PBEsol run on orthorhombic ordered Mg0.25Zn0.75O in Amm2, No. 38 (remark: without LO-TO splitting) finished: highest-frequency Γ mode without LO–TO splitting = 580 cm⁻¹
PET-MAD-S 1.6 (machine-learned potential) run on monoclinic Zr2As3NS12 in Pm, No. 6 (remark: without LO-TO splitting) finished: highest-frequency Γ mode without LO–TO splitting = 679 cm⁻¹
SevenNet-0 (machine-learned potential) run on orthorhombic ordered GeZr0.5Ti0.5O3 in Pmm2, No. 25 (remark: without LO-TO splitting) finished: highest-frequency Γ mode without LO–TO splitting = 884 cm⁻¹
SevenNet-l3i5 (machine-learned potential) run on tetragonal NaNb4O5F in P4/mmm, No. 123 (remark: without LO-TO splitting) finished: highest-frequency Γ mode without LO–TO splitting = 605 cm⁻¹
PBEsol run on trigonal ordered Mg0.25Zn0.75S in P3m1, No. 156 (remark: without LO-TO splitting) finished: highest-frequency Γ mode without LO–TO splitting = 388 cm⁻¹
PET-OMAD-S (machine-learned potential) run on tetragonal ordered In0.25Al0.75As in P-4m2, No. 115 (remark: without LO-TO splitting) finished: highest-frequency Γ mode without LO–TO splitting = 370 cm⁻¹
r²SCAN run on GeSi3 in P-4m2, +1.2% biaxial strain in the (100) plane (remark: without LO-TO splitting) finished: highest-frequency Γ mode without LO–TO splitting = 488 cm⁻¹ [lab value: Si0.75Ge0.25 (diamond-type random alloy, Fd-3m): highest zone-centre phonon = 502 cm⁻¹ (film, 300 K, Raman scattering)]
PBE run on rhombohedral GaAlO3 in R3c, No. 161, -1% uniaxial strain along [0001] (remark: without LO-TO splitting) finished: highest-frequency Γ mode without LO–TO splitting = 691 cm⁻¹
LDA run on tetragonal CSi3 in P-4m2, No. 115 (remark: without LO-TO splitting) finished: highest-frequency Γ mode without LO–TO splitting = 633 cm⁻¹
rVV10 run on molybdomenite (lead selenite), +1.6% biaxial strain in the (001) plane (remark: without LO-TO splitting) finished: highest-frequency Γ mode without LO–TO splitting = 720 cm⁻¹
PBE run on hexagonal tungsten disilicide (remark: without LO-TO splitting) finished: highest-frequency Γ mode without LO–TO splitting = 407 cm⁻¹ [lab value: WSi2 (I4/mmm): highest zone-centre phonon = 450 cm⁻¹ (film, Raman scattering)]
PBEsol run on OsSb2 in Pnnm, +2% uniaxial strain along [100] (remark: without LO-TO splitting) finished: highest-frequency Γ mode without LO–TO splitting = 231 cm⁻¹
SevenNet-0 (machine-learned potential) run on rhombohedral ordered In0.5GaAl0.5S3 in R3, No. 146 (remark: without LO-TO splitting) finished: highest-frequency Γ mode without LO–TO splitting = 335 cm⁻¹
PBEsol run on cubic TiZn2 in Fd-3m, No. 227 (remark: without LO-TO splitting) finished: highest-frequency Γ mode without LO–TO splitting = 333 cm⁻¹
GFN1-xTB (tight binding) run on titania-II in Pbcn, No. 60, -1% uniaxial strain along [001] (remark: without LO-TO splitting) finished: highest-frequency Γ mode without LO–TO splitting = 708 cm⁻¹ [lab value: unstrained TiO2 (rutile, P42/mnm): highest zone-centre phonon = 24.78 THz (B2g mode, Raman scattering)]
PBE+D3(BJ) run on trigonal BiSbTe2 in P3m1, No. 156, -3.6% biaxial strain in the (0001) plane (remark: without LO-TO splitting) finished: highest-frequency Γ mode without LO–TO splitting = 171 cm⁻¹
LDA run on tetragonal TeMoO6 in P4/mbm, No. 127 (remark: without LO-TO splitting) finished: highest-frequency Γ mode without LO–TO splitting = 997 cm⁻¹
PET-MAD-S 1.6 (machine-learned potential) run on rhombohedral Nb5C2N3 in R-3m, No. 166 (remark: without LO-TO splitting) finished: highest-frequency Γ mode without LO–TO splitting = 610 cm⁻¹
PBEsol+D3(BJ) run on 2H-tin(IV) sulfide (remark: without LO-TO splitting) finished: highest-frequency Γ mode without LO–TO splitting = 338 cm⁻¹ [lab value: highest zone-centre phonon = 339 cm⁻¹ (single crystal, room-temperature far-infrared reflectivity)]
optB88-vdW run on tetragonal NaYAsBr in P4/mmm, No. 123, -1% biaxial strain in the (001) plane (remark: without LO-TO splitting) finished: highest-frequency Γ mode without LO–TO splitting = 203 cm⁻¹
PBEsol run on trigonal zinc silicon nitride (ZnSiN2) in P3m1, No. 156, +0.75% biaxial strain in the (0001) plane (remark: without LO-TO splitting) finished: highest-frequency Γ mode without LO–TO splitting = 991 cm⁻¹
SevenNet-l3i5 (machine-learned potential) run on orthorhombic TiNbO4 in Pmn21, No. 31 (remark: without LO-TO splitting) finished: highest-frequency Γ mode without LO–TO splitting = 605 cm⁻¹
PET-OMat-S (machine-learned potential) run on Ga3Al3Sb4As2 in Pmm2 (remark: without LO-TO splitting) finished: highest-frequency Γ mode without LO–TO splitting = 338 cm⁻¹
PET-OMat-S (machine-learned potential) run on VF2 in P42/mnm (remark: without LO-TO splitting) finished: highest-frequency Γ mode without LO–TO splitting = 477 cm⁻¹